{"compound": "La5Si2Sb2", "space_group": "Cmce, No. 64", "method": "r2SCAN+rVV10", "E_form [eV atom⁻¹]": -1.08}
{"compound": "TlTaS3", "space_group": "Pnma, No. 62", "method": "r2SCAN", "linear pressure coefficient of E_g [meV/GPa]": -138, "theoretical band-gap deformation potential dE_g/d ln V [eV]": 4.40, "theoretical hydrostatic deformation potential of the lowest direct gap (dE/d ln V) [eV]": 4.28, "inverse volume compressibility [GPa]": 31.9}
{"compound": "La6RhIr2Pt", "space_group": "R3", "method": "r2SCAN", "La 5d electron count per atom (filled states)": 2.0, "E_F-referenced center of mass of the occupied La 5d partial DOS [eV]": -2.34, "La 4f electron count per atom (filled states)": 0.2, "E_F-referenced center of mass of the occupied La 4f partial DOS [eV]": -2.31, "Rh 4d electron count per atom (filled states)": 8.4, "E_F-referenced center of mass of the occupied Rh 4d partial DOS [eV]": -2.59}
{"compound": "URu2Al10", "space_group": "Cmcm", "method": "r2SCAN", "electronic DOS at the Fermi energy [per eV per atom]": 0.36}
{"compound": "Fe2PtCu", "space_group": "Cmmm, No. 65", "method": "r2SCAN", "first-neighbor distance r(Fe–Fe) [Å]": 2.58, "shortest Pt–Cu distance [Å]": 2.58}
{"compound": "KCeSiSe4", "space_group": "P2_1, No. 4", "method": "r2SCAN+rVV10", "avg. Bader vol. (K) [Å³]": 22.1, "avg. Bader vol. (Ce) [Å³]": 21.2, "avg. Bader vol. (Si) [Å³]": 7.8, "avg. Bader vol. (Se) [Å³]": 37.1}
{"compound": "sodium manganese trifluoride (NaMnF3)", "space_group": "Pnma, No. 62", "method": "r2SCAN+U", "conduction-band effective mass [m_0]": 0.54}
{"compound": "BaHfSe3", "space_group": "P6_3/mmc, No. 194", "method": "r2SCAN+rVV10", "CIELAB lightness L*": 59, "CIE a*": -1, "CIELAB b*": -8, "C* value in CIELAB color space": 8}
{"compound": "TmNiGa2", "space_group": "Cmcm, No. 63", "method": "r2SCAN", "avg. Bader vol. (Tm) [Å³]": 15.3, "avg. Bader vol. (Ni) [Å³]": 15.7, "avg. Bader vol. (Ga) [Å³]": 17.4}
{"compound": "AuTeI3", "space_group": "P1", "method": "r2SCAN+rVV10", "shortest Au–I distance [Å]": 2.57, "shortest Te–I distance [Å]": 2.80, "first-neighbor distance r(Te–Te) [Å]": 2.92}
{"compound": "calcium orthoborate (Ca3(BO3)2)", "space_group": "P-1, No. 2", "method": "r2SCAN", "avg. Bader vol. (Ca) [Å³]": 11.7, "avg. Bader vol. (B) [Å³]": 1.5, "avg. Bader vol. (O) [Å³]": 14.9}
{"compound": "TaPd6Zn", "space_group": "P4/mmm, No. 123", "method": "r2SCAN", "E_form [eV atom⁻¹]": -0.48}
{"compound": "C10H10N2", "space_group": "P2_1, No. 4", "method": "r2SCAN+rVV10", "electron density-of-states effective mass [m_0]": 12, "effective density of states for electrons at T = 300 K [cm⁻³]": 1e+21, "splitting between the lowest and second-lowest conduction bands [eV]": 0.00, "m_h [m_0]": 9.5, "hole DOS effective mass [m_0]": 11, "valence-band effective DOS at 300 K [cm⁻³]": 8.8e+20}
{"compound": "K3HSe2O8", "space_group": "C2/c", "method": "HSE06", "theoretical bandgap energy [eV]": 5.92}
{"compound": "Zr6ON5", "space_group": "C2/m, No. 12", "method": "r2SCAN", "real part of the dielectric function at 633 nm": -17, "imaginary part of the dielectric constant at a wavelength of 633 nm": 5.6}
{"compound": "Ni4Zn", "space_group": "R-3m, No. 166", "method": "r2SCAN", "interband ε_2 at 0.5 eV": 106, "interband ε_2 at 0.75 eV": 52, "interband ε_2 at 1 eV": 44, "interband ε_2 at 1.25 eV": 40, "interband ε_2 at 1.5 eV": 30, "interband ε_2 at 2 eV": 21}
{"compound": "Tl2Te3O7", "space_group": "P-1, No. 2", "method": "r2SCAN", "atomic volume [A^3/atom]": 18.5}
{"compound": "SrFeSn(PO4)3", "space_group": "R-3", "method": "r2SCAN+U", "P 3p electron count per atom (filled states)": 1.0, "band center ε_3p − E_VBM of occupied P states [eV]": -4.96, "O 2p electron count per atom (filled states)": 5.1, "band center ε_2p − E_VBM of occupied O states [eV]": -2.73}
{"compound": "LiPaTa2O8", "space_group": "C2/m, No. 12", "method": "r2SCAN", "O 2p electron count per atom (filled states)": 4.8, "band center ε_2p − E_VBM of occupied O states [eV]": -2.39}
{"compound": "BiTa7O19", "space_group": "P6_322, No. 182", "method": "r2SCAN", "conduction-band effective mass [m_0]": 2.80}
{"compound": "Sr15Pd5O24", "space_group": "C2, No. 5", "method": "r2SCAN", "conduction-band effective mass [m_0]": 9.90}
{"compound": "La3GeI3", "space_group": "I4_132, No. 214", "method": "r2SCAN+rVV10", "density of states at the Fermi level with spin-orbit coupling [per eV per atom]": 0.41}
{"compound": "CaNiZnGe2", "space_group": "I-4m2, No. 119", "method": "r2SCAN", "avg. Bader vol. (Ca) [Å³]": 13.5, "avg. Bader vol. (Ni) [Å³]": 15.6, "avg. Bader vol. (Zn) [Å³]": 14.6, "avg. Bader vol. (Ge) [Å³]": 21.5}
{"compound": "La2Pd5Zn5", "space_group": "Pmmm", "method": "r2SCAN", "interband ε_2 at 0.5 eV": 84, "interband ε_2 at 0.75 eV": 46, "interband ε_2 at 1 eV": 33, "interband ε_2 at 1.25 eV": 20, "interband ε_2 at 1.5 eV": 14, "interband ε_2 at 2 eV": 9.8}
{"compound": "Mg8Zn2Al", "space_group": "Immm, No. 71", "method": "r2SCAN", "reflectance (λ = 450 nm) [%]": 84, "reflectance (λ = 550 nm) [%]": 83, "reflectance (λ = 633 nm) [%]": 82, "reflectance (λ = 650 nm) [%]": 82}
{"compound": "C6H17GeN3S3", "space_group": "P-1, No. 2", "method": "r2SCAN+rVV10", "avg. Bader vol. (N) [Å³]": 11.7, "avg. Bader vol. (H) [Å³]": 5.4, "avg. Bader vol. (Ge) [Å³]": 12.9, "avg. Bader vol. (C) [Å³]": 7.7, "avg. Bader vol. (S) [Å³]": 33.1}
{"compound": "Rb2Tl2RhO6", "space_group": "C2/m, No. 12", "method": "r2SCAN", "Rb 4p electron count per atom (filled states)": 5.9, "E_F-referenced center of mass of the occupied Rb 4p partial DOS [eV]": -10.71, "Tl 6s electron count per atom (filled states)": 0.9, "E_F-referenced center of mass of the occupied Tl 6s partial DOS [eV]": -5.41, "Tl 6p electron count per atom (filled states)": 0.7, "E_F-referenced center of mass of the occupied Tl 6p partial DOS [eV]": -3.67}
{"compound": "lead selenide (PbSe)", "space_group": "P6_3mc, No. 186", "method": "r2SCAN+rVV10", "bulk/shear modulus ratio": 1.75, "longitudinal elastic wave velocity (v_l) [km/s]": 2.78, "shear sound velocity [km/s]": 1.58, "v_m [km/s]": 1.76, "T_D [K]": 169, "minimum lattice thermal conductivity [W m⁻¹ K⁻¹]": 0.35, "expt.": "PbSe (Fm-3m): transverse speed of sound 1750 m/s (300 K, ultrasonic pulse-echo), mean speed of sound 1.805 km/s (polycrystal, 295 K, ultrasonic pulse-echo); PbSe (NaCl type, Fm-3m): longitudinal speed of sound 3220 m/s; PbSe (rock salt, Fm-3m): Debye temperature 153 K (ceramic, calorimetric, low-temperature heat capacity)"}
{"compound": "AcFePtO6", "space_group": "P312, No. 149", "method": "r2SCAN+SOC", "orbital moment of Fe for c-axis magnetisation [μ_B]": 0.063, "orbital moment of Pt for c-axis magnetisation [μ_B]": 0.003, "orbital moment of O for c-axis magnetisation [μ_B]": 0.004, "Fe orbital moment for magnetization along [1 −1 0] [μ_B]": 0.027, "Pt orbital moment for magnetization along [1 −1 0] [μ_B]": 0.011, "O orbital moment for magnetization along [1 −1 0] [μ_B]": 0.003}
{"compound": "La2FeSnO6", "space_group": "R-3", "method": "r2SCAN+U", "Sn 5s electron count per atom (filled states)": 0.6, "band center ε_5s − E_VBM of occupied Sn states [eV]": -8.19, "Sn 5p electron count per atom (filled states)": 0.8, "band center ε_5p − E_VBM of occupied Sn states [eV]": -5.61, "O 2p electron count per atom (filled states)": 5.0, "band center ε_2p − E_VBM of occupied O states [eV]": -3.86}
{"compound": "Tl2HAsO4", "space_group": "P1, No. 1", "method": "r2SCAN shifted to the HSE06 gap", "refractive index n (λ → ∞)": 1.97, "electronic contribution to the dielectric constant": 3.86, "refractive index at a wavelength of 589 nm": 2.03, "double refraction at long wavelengths": 0.120, "589 nm birefringence": 0.139, "Abbe coefficient": 20}
{"compound": "Ni9ZnSb2", "space_group": "P4/mmm", "method": "r2SCAN", "elastic constant C11 [GPa]": 285, "elastic constant C12 [GPa]": 134, "elastic constant C13 [GPa]": 149, "elastic constant C33 [GPa]": 254, "elastic constant C44 [GPa]": 106, "elastic constant C66 [GPa]": 96.0}